Simulation summary

In experiments on YTaO4 (M' monoclinic, P2/c), the formation enthalpy is -2067 kJ/mol (powder, 298 K, oxide melt solution calorimetry with literature oxide enthalpies). Calculations on T-YTaO4 in I41/a with SevenNet-0 (machine-learned potential) yield a heat of formation of -3.28 eV per atom.
Calculations on AlSbGa2Se4Te2 in R3m (1 + 1 superlattice) with r²SCAN (remark: doubtful: it includes the strain energy of another functional's geometry) yield a heat of formation of -0.46 eV per atom.